Simulation summary

PBE run on GaAlSbAs (I212121) finished: mean nearest-neighbour (NN) distance of arsenic for a coordination number of 4 = 2.505 angstrom
PET-OMat-S (machine-learned potential) run on Sn2PbTe3 (C2/m, #12) finished: atomic volume = 33.8 A^3/atom
PBEsol run on TaTiRu2 (P4/mmm, #123), (110) face, film 8.8 angstroms in thickness (remark: doubtful: it includes the strain energy of another functional's geometry) finished: surface energy per unit area = 2.55 J/m²
PBE run on In3Al3P3SbAs2 (Pm) finished: bulk elastic modulus = 59 GPa
PBEsol run on Ti3CrN4 (C2/m, #12), (010) face, film 7.4 angstroms in thickness finished: electronic density of states near the Fermi level (within about 0.2 eV) = 0.482 states/eV per atom, electron spin polarization in an energy window around EF = -12.61 %, maximum site-projected spin moment = 1.472 μ_B
SevenNet-l3i5 (machine-learned potential) run on RbScO2 (P6_3/mmc, #194), (11-20) face, film 6.6 angstroms in thickness finished: surface energy per unit area = 0.48 J/m²
HSEsol run on InGaAl2N4 (Pm, #6), C replacing N (next to 3 Al and 1 Ga), 12.5% C doping finished: calculated energy of the lowest unoccupied state relative to the highest occupied state = 0.000 eV, M_tot per cell = 1 μ_B, maximum site-projected spin moment = 0.327 μ_B
PET-OMat-S (machine-learned potential) run on TaWS2Se2 (P3m1), Sb substituting for Se (next to 3 W), 1 in 8 (remark: doubtful: it includes the strain energy of another functional's geometry) finished: substitutional energy = 1.58 eV
PBE+D3(BJ) run on zinc-blende CdSe finished: atomic volume = 28.3 A^3/atom; vs expt.: CdSe (P63mc): volume = 28.05 Å³/atom (diffraction)
LDA run on BiSbSTe2 (R3m, #160) finished: average electron effective mass = 0.26 mₑ
PBEsol run on C14 Be2Fe (P6_3/mmc, #194) finished: atomic volume = 8.3 A^3/atom; vs expt.: volume = 8.84 Å³/atom (diffraction)
PBE run on ZrTa2C3 (Immm), (001) surface, 4.8 Å film finished: avg. NN distance rNN = 2.216 angstrom, height difference between the highest and lowest nuclei in the film = 3.330 angstrom, shortest interatomic distance d_min = 2.149 angstrom
PBEsol run on ordered Cd0.6Hg0.4Se (I-4m2, #119), (100) face, film 4.3 angstroms in thickness finished: avg. NN distance rNN = 2.569 angstrom, height difference between the highest and lowest nuclei in the film = 2.737 angstrom, shortest interatomic distance d_min = 2.562 angstrom
PBE run on ordered TiSi0.5Ge0.5 (Pmmm, #47), (100) biaxial strain ε∥ = -1.2%, ordered-cell indexing finished: lattice parameter a = 3.707 angstrom, length of lattice vector b = 3.745 angstrom, lattice parameter c = 4.393 angstrom
optB86b-vdW run on B1 PbS, neutral S-site vacancy, in the sulfur-rich limit, using a cell of 32 atoms (remark: doubtful: it includes the strain energy of another functional's geometry) finished: ΔEf = 2.54 eV
LDA run on TiC (P6_3/mmc, #194), (10-10) face, film 12.4 angstroms in thickness finished: electronic density of states near the Fermi level (within about 0.2 eV) = 0.145 states/eV per atom
PBE+D3(BJ) run on SnGeO4 (Cmmm), (100) surface, 9.7 Å film (remark: doubtful: it includes the strain energy of another functional's geometry) finished: surface energy per unit area = 1.39 J/m²
PBE+D3(BJ)+SOC run on ordered SnS1.25Se0.75 (Pm, #6) (remark: doubtful) finished: hole eff. mass (directional harmonic avg.) = 0.505 mₑ
LDA run on GeSiO3 (R-3, #148), 2D sheet, number of layers: 2 finished: calculated bandgap = 3.14 eV
r²SCAN run on ZrVP (Pnma, #62), (100) face, film 9.8 angstroms in thickness (remark: doubtful: it includes the strain energy of another functional's geometry) finished: surface energy per unit area = 2.45 J/m²
LDA run on HfZrN2 (P-6m2), (11-20) surface, 6.2 Å film finished: avg. NN distance rNN = 2.114 angstrom, height difference between the highest and lowest nuclei in the film = 4.666 angstrom, shortest interatomic distance d_min = 2.050 angstrom
r²SCAN run on MgZnCdO3 (Cm, #8) finished: mass per unit volume = 5.236 g/cm^3, avg. NN distance rNN = 2.005 angstrom, lattice parameter a = 12.36 angstrom, length of lattice vector b = 3.347 angstrom, lattice parameter c = 7.895 angstrom, β (conventional cell) = 103.7 °
r²SCAN run on MnFe (Pm-3m, #221), Zn replacing Mn, 25% Zn doping finished: electronic density of states near the Fermi level (within about 0.4 eV) = 0.816 states/eV per atom, electron spin polarization in an energy window around EF = 33.81 %, M_tot per cell = 13.38 μ_B, maximum site-projected spin moment = 2.112 μ_B
PBE run on AgP2SbSe6 (C2, #5), 2D sheet, number of layers: 2 (remark: doubtful) finished: average electron effective mass = 0.51 mₑ